Simulation summary

[r2SCAN] 2H-WS2 [P63/mmc], neutral S interstitial, 24-atom cell, S-rich (remark: doubtful: it includes the strain energy of another functional's geometry): formation energy = 3.30 eV
[PBEsol] Pb2SSe [P4/nmm]: formation energy = -0.54 eV per atom
[PBEsol] Fe₃Sn [Fm3̄m, cubic], (110) facet, 4.2 Å slab: mean distance to the nearest neighbour = 2.454 Å, distance between the film's outermost nuclei = 2.896 Å, shortest distance between two atoms = 2.369 Å
[PW91] ordered In₀.₅Al₀.₅P₀.₅As₀.₅ [R3m, rhombohedral], neutral arsenic antisite on the indium site, 28-atom supercell, referenced to the pure elements (remark: doubtful: it includes the strain energy of another functional's geometry): formation energy = 1.65 eV
[PBEsol] delafossite LaCuO₂ [R3̄m, rhombohedral], (112̄0) facet, 9.5 Å slab: mean distance to the nearest neighbour = 1.930 Å, distance between the film's outermost nuclei = 7.390 Å, shortest distance between two atoms = 1.790 Å
[PET-OMat-S (machine-learned potential)] HfSiC2 [P3m1]: formation energy = -0.12 eV per atom
[PBEsol] Rh₃Te₂ [Cmcm, orthorhombic]: volume = 17.6 Å³ per atom; vs observed: volume = 17.70 Å³/atom (diffraction)
[SevenNet-0 (machine-learned potential)] ordered Zn₀.₅Cd₀.₅O [P4̄m2, tetragonal]: bulk modulus = 113 GPa
[GFN1-xTB (tight binding)] NbW₃Se₈ [Pmm2, orthorhombic], neutral selenium monovacancy (site 2 of 4), calculated in a cell of 24 atoms: density of states within about 0.4 eV of the Fermi level = 0.199 states/eV per atom
[r2SCAN+SOC] AuCu3-type LaPb₃: theoretical band gap = 0.00 eV; vs observed: band gap = 0 eV (a metal, no gap)
[HSE06] zinc-blende cadmium telluride [F4̄3m, cubic], (110) facet, 7.0 Å slab: theoretical band gap = 2.33 eV; vs observed: bulk CdTe (F-43m): band gap = 1.44 eV
[r2SCAN] ThPb [R3̄m, rhombohedral], (112̄0) facet, 8.7 Å slab: theoretical band gap = 0.00 eV
[r2SCAN] Au, (111) film, about 7 Å thick, with Ag for the outermost Au: work function = 4.62 eV
[PBE+D3(BJ)] Na3S2O [P3] (remark: doubtful: it includes the strain energy of another functional's geometry): formation energy = -1.06 eV per atom
[PBE+D3] SnGe2 [Imm2]: volume = 27.9 Å³ per atom
[r2SCAN] tetragonal barium peroxide [I4/mmm, tetragonal], (110) facet, 10.7 Å slab: surface energy = 0.49 J/m²
[PBE+D3(BJ)] NbWS₃Se [P3m1, trigonal], neutral sulfur monovacancy (site 3 of 3), calculated in a cell of 24 atoms: mean outward shift of the defect site's first shell of neighbours = 0.129 Å, largest shift of a host atom = 0.308 Å
[PBEsol] SnWO₅ [Cm, monoclinic]: volume = 12.7 Å³ per atom
[MACE-MPA-0 (machine-learned potential)] TaVC [P3m1, trigonal] (remark: without LO-TO splitting): highest zone-center phonon = 537 cm⁻¹
[PET-OMat-S (machine-learned potential)] NaC (sodium carbide) [I4₁/acd, tetragonal], (110) facet, 7.2 Å slab: surface energy = 0.44 J/m²
[PBEsol] In3GaP2As2 [Cm], (010) surface, 4.2 Å film: ionization energy = 5.28 eV
[r2SCAN] ordered Si₂.₅Ge₀.₅N₄ [Pm, monoclinic]: theoretical widest gap near the Fermi level = 4.515 eV, theoretical gap between filled and empty levels = 4.515 eV
[r2SCAN] ordered Hg₀.₅Zn₀.₅S [R3m, rhombohedral], (112̄0) facet, 5.9 Å slab: ionization energy = 6.07 eV
[PET-OMat-S (machine-learned potential)] InCu2Sb [P-6m2], (11-20) surface, 6.3 Å film: surface energy = 0.76 J/m²
[r2SCAN+SOC] CoWP [Pnma], (001) surface, 13.5 Å film (remark: doubtful: it includes the strain energy of another functional's geometry): surface energy = 2.58 J/m²
[SevenNet-l3i5 (machine-learned potential)] Mg4ZnO5 [R-3m], Ga substituting for Zn, 1 in 4: substitution energy = 1.27 eV
[MACE-MPA-0 (machine-learned potential)] ordered InGa₀.₅Al₀.₅O₃ [Cm, monoclinic]: transverse speed of sound in a polycrystal = 3.243 km/s, elastic Debye temperature = 464.8 K
[revPBE] Mg₂ZnS₃ [P3̄m1, trigonal], (112̄0) facet, 9.1 Å slab: ionization energy = 4.90 eV
[LDA] TiSi [Cmmm], (010) surface, 8.3 Å film: density of states within about 0.2 eV of the Fermi level = 0.856 states/eV per atom
[PBE] ordered Cd₀.₇₅Hg₀.₂₅Te [P4̄3m, cubic], substitutional selenium impurity at the tellurium site, substituted fraction x = 1/16 (remark: doubtful: it includes the strain energy of another functional's geometry): substitution energy = -0.34 eV
[CHGNet 0.3.0 (machine-learned potential)] PbSnTe₂ [P4/mmm, tetragonal], (110) facet, 9.6 Å slab: surface energy = 0.07 J/m²
[PET-OMAD-S (machine-learned potential)] Ag₂CuSn [P2₁/m, monoclinic]: lowest optical phonon at the zone centre (negative if imaginary) = 67.83 cm⁻¹